Rh4Ni in I4/m, #87 by DFT-r2SCAN -> lattice constant a 5.926 Å, lattice constant c 3.741 Å, density 11.89 g/cm³, mean distance to the nearest neighbour 2.632 Å
Hf2S3Se in Pm, -1.5% biaxial strain in the (100) plane by HSE06+D3 -> lattice constant a 6.152 Å, lattice constant b 3.591 Å, lattice constant c 6.215 Å, density 6.436 g/cm³, mean distance to the nearest neighbour 2.538 Å, shortest distance from Hf to its first shell of neighbours 2.514 Å
K2HgSiSe4 in I-42m, #121, uniaxially strained by -1.2% along [001] by DFT-r2SCAN -> lattice constant a 8.046 Å, lattice constant c 6.776 Å, density 4.715 g/cm³, mean distance to the nearest neighbour 2.609 Å, shortest distance from K to its first shell of neighbours 3.328 Å, longest distance from K to its first shell of neighbours 4.023 Å
KLiBe2P2 in P-3m1, #164 by DFT-r2SCAN -> lattice constant a 3.682 Å, lattice constant c 8.764 Å, density 2.034 g/cm³, mean distance to the nearest neighbour 2.430 Å
B2 rhodium aluminide, (111) plane strained biaxially by -2% by DFT-r2SCAN -> lattice constant a 2.954 Å, density 8.374 g/cm³, mean distance to the nearest neighbour 2.538 Å, shortest distance from Al to its first shell of neighbours 2.538 Å, longest distance from Al to its first shell of neighbours 2.619 Å, strain normal to the (111) plane 1.569 % [observed: unstrained RhAl (CsCl type, Pm-3m): a = 2.98 Å; unstrained RhAl (Pm-3m): density 8.1 g/cm³ (X-ray)]
HfS3 in P21/m, +3% uniaxial strain along [100] by HSE06+D3 -> lattice constant a 5.231 Å, lattice constant b 3.565 Å, lattice constant c 9.083 Å, density 5.425 g/cm³, mean distance to the nearest neighbour 2.309 Å, shortest distance from S to its first shell of neighbours 2.057 Å [observed: HfS3 (P21/m): a = 5.092, b = 3.595, c = 8.967 Å (diffraction, on the paper's own axes); unstrained HfS3 (P21/m): density 5.7 g/cm³]
TaNb2Cr2Mo in Cmmm, -1.2% biaxial strain in the (010) plane by DFT-r2SCAN -> lattice constant a 3.132 Å, lattice constant b 4.619 Å, lattice constant c 12.65 Å, density 10.29 g/cm³, mean distance to the nearest neighbour 2.592 Å, shortest distance from Ta to its first shell of neighbours 2.574 Å
MoP in P-6m2, -1.5% biaxial strain in the (11-20) plane by DFT-r2SCAN -> lattice constant a 3.210 Å, lattice constant c 3.131 Å, density 7.441 g/cm³, mean distance to the nearest neighbour 2.428 Å, shortest distance from P to its first shell of neighbours 2.428 Å, longest distance from P to its first shell of neighbours 2.440 Å [observed: unstrained MoP (P-6m2): density 7.34 g/cm³; unstrained MoP (WC type, hexagonal, P-6m2): a = 3.23, c = 3.207 Å]
CsKZnO2 in I4mm, #107 by DFT-r2SCAN -> lattice constant a 4.189 Å, lattice constant c 13.61 Å, density 3.746 g/cm³, mean distance to the nearest neighbour 2.177 Å, mean distance from Cs to its 5 nearest neighbours 2.968 Å
Sr5CaO6 in C2/m, #12 by DFT-r2SCAN -> lattice constant a 6.251 Å, lattice constant b 10.83 Å, lattice constant c 6.246 Å, density 4.785 g/cm³, mean distance to the nearest neighbour 2.510 Å, β of the conventional cell 109.5 °
SnPt2SSe5 in P3m1, #156 by r2SCAN+rVV10 -> lattice constant a 3.724 Å, lattice constant c 16.81 Å, density 7.694 g/cm³, mean distance to the nearest neighbour 2.554 Å
magnesium sesquicarbide in C2/m, #12, (100) plane strained biaxially by +3% by DFT-HSE06 -> lattice constant a 4.663 Å, lattice constant b 4.806 Å, lattice constant c 5.157 Å, density 2.522 g/cm³, mean distance to the nearest neighbour 1.689 Å, shortest distance from C to its first shell of neighbours 1.321 Å [observed: Mg2C3 (C2/m): a = 4.831, b = 4.7 Å (synchrotron powder X-ray diffraction, on the paper's own axes); unstrained Mg2C3 (β, monoclinic, C2/m): density 2.58 g/cm³]
CuHf2Sb3 in P-4m2, #115 by DFT-r2SCAN -> lattice constant a 3.902 Å, lattice constant c 8.535 Å, density 10.04 g/cm³, mean distance to the nearest neighbour 2.869 Å [observed: a = 3.922, c = 8.595 Å (diffraction)]
Ca3ZnO4 in Cmmm by DFT-r2SCAN -> lattice constant a 6.557 Å, lattice constant b 9.385 Å, lattice constant c 3.303 Å, density 4.078 g/cm³, mean distance to the nearest neighbour 2.306 Å, shortest distance from Zn to its first shell of neighbours 2.259 Å
Mg2LaAs2 in P-3m1, #164 by DFT-r2SCAN -> lattice constant a 4.372 Å, lattice constant c 7.283 Å, density 4.647 g/cm³, mean distance to the nearest neighbour 2.743 Å
wurtzite aluminum antimonide, (0001) plane strained biaxially by -0.75% by DFT-r2SCAN -> lattice constant a 4.326 Å, lattice constant c 7.208 Å, density 4.228 g/cm³, mean distance to the nearest neighbour 2.662 Å, shortest distance from Al to its first shell of neighbours 2.662 Å, longest distance from Al to its first shell of neighbours 2.683 Å [observed: unstrained AlSb (F-43m): density 4.26 g/cm³ (300 K)]
MgZn3O4 in R3m, #160 by DFT-r2SCAN -> lattice constant a 3.223 Å, lattice constant c 31.48 Å, density 5.002 g/cm³, mean distance to the nearest neighbour 1.969 Å
CsK2RbAu2P2 in Pm, #6, (001) plane strained biaxially by +1% by DFT-HSE06 -> lattice constant a 6.389 Å, lattice constant b 6.559 Å, lattice constant c 6.360 Å, density 4.921 g/cm³, mean distance to the nearest neighbour 2.918 Å, shortest distance from Rb to its first shell of neighbours 3.464 Å
BeCd4S5 in I-4 by DFT-r2SCAN -> lattice constant a 8.921 Å, lattice constant c 5.691 Å, density 4.538 g/cm³, mean distance to the nearest neighbour 2.333 Å, shortest distance from Be to its first shell of neighbours 2.137 Å, longest distance from Be to its first shell of neighbours 2.137 Å
PtAuCuIn in F222 by DFT-PBEsol -> lattice constant a 5.629 Å, lattice constant b 5.631 Å, lattice constant c 7.953 Å, density 15.03 g/cm³, mean distance to the nearest neighbour 2.813 Å, mean distance from Pt to its 12 nearest neighbours 2.814 Å
AgSbS in C2/m, #12, P = 6 GPa by DFT-r2SCAN -> lattice constant a 7.002 Å, lattice constant b 4.341 Å, lattice constant c 8.482 Å, density 6.742 g/cm³, mean distance to the nearest neighbour 2.484 Å, shortest distance from Sb to its first shell of neighbours 2.484 Å
Na2SnTeO6 in R3, +2% uniaxial strain along [0001] by DFT-r2SCAN -> lattice constant a 5.333 Å, lattice constant c 16.11 Å, density 4.874 g/cm³, mean distance to the nearest neighbour 2.030 Å, shortest distance from Te to its first shell of neighbours 1.931 Å, longest distance from Te to its first shell of neighbours 1.956 Å
Ca2ThS4 in Cmmm, -4.5% uniaxial strain along [001] by DFT-r2SCAN -> lattice constant a 8.159 Å, lattice constant b 11.69 Å, lattice constant c 3.954 Å, density 3.880 g/cm³, mean distance to the nearest neighbour 2.793 Å, shortest distance from Th to its first shell of neighbours 2.762 Å
PdPt2In3 in P-3m1 by DFT-r2SCAN (remark: doubtful: the k-mesh, or the interpolation on it, may be too coarse) -> lattice constant a 4.621 Å, lattice constant c 5.745 Å
KNaAg2Te2 in P-3m1, #164 by DFT-r2SCAN -> lattice constant a 4.778 Å, lattice constant c 8.681 Å, density 5.157 g/cm³, mean distance to the nearest neighbour 2.994 Å
lithium peroxide in P-6m2, #187 by DFT-r2SCAN -> lattice constant a 3.096 Å, lattice constant c 3.940 Å, density 2.330 g/cm³, mean distance to the nearest neighbour 1.787 Å, mean distance from Li to its 6 nearest neighbours 2.050 Å [observed: LiO (P63/mmc): density 2.31 g/cm³]
CaMgSe2 in P4/mmm by DFT-r2SCAN -> lattice constant a 4.053 Å, lattice constant c 5.736 Å, density 3.917 g/cm³, mean distance to the nearest neighbour 2.866 Å, shortest distance from Ca to its first shell of neighbours 2.866 Å, longest distance from Ca to its first shell of neighbours 2.868 Å
Ag2GeS3 in Imm2, #44 by DFT-r2SCAN -> lattice constant a 3.762 Å, lattice constant b 11.74 Å, lattice constant c 6.041 Å, density 4.784 g/cm³, mean distance to the nearest neighbour 2.325 Å, mean distance from Ge to its 4 nearest neighbours 2.269 Å [observed: Ag2GeS3 (orthorhombic, Cmc21): density 4.82 g/cm³ (experimental)]
Ag3CuS2 in R-3m, #166 by DFT-PBEsol -> lattice constant a 7.767 Å, lattice constant c 8.049 Å, density 5.345 g/cm³, mean distance to the nearest neighbour 2.207 Å [observed: Ag3CuS2 (jalpaite, I41/amd): density 6.76 g/cm³]
La3AuGa2 in P4/mmm, #123 by DFT-r2SCAN -> lattice constant a 3.700 Å, lattice constant c 11.78 Å, density 7.758 g/cm³, mean distance to the nearest neighbour 3.259 Å, shortest distance from Ga to its first shell of neighbours 3.247 Å, longest distance from Ga to its first shell of neighbours 3.296 Å
Sr4ZnIn in P4/mmm, #123, uniaxially strained by +2.4% along [001] by DFT-r2SCAN -> lattice constant a 3.984 Å, lattice constant c 14.92 Å, density 3.721 g/cm³, mean distance to the nearest neighbour 3.439 Å, shortest distance from Zn to its first shell of neighbours 3.382 Å, longest distance from Zn to its first shell of neighbours 3.382 Å
La2InSi2 in Immm, #71 by DFT-r2SCAN -> lattice constant a 4.437 Å, lattice constant b 6.112 Å, lattice constant c 9.343 Å, density 5.881 g/cm³, mean distance to the nearest neighbour 2.806 Å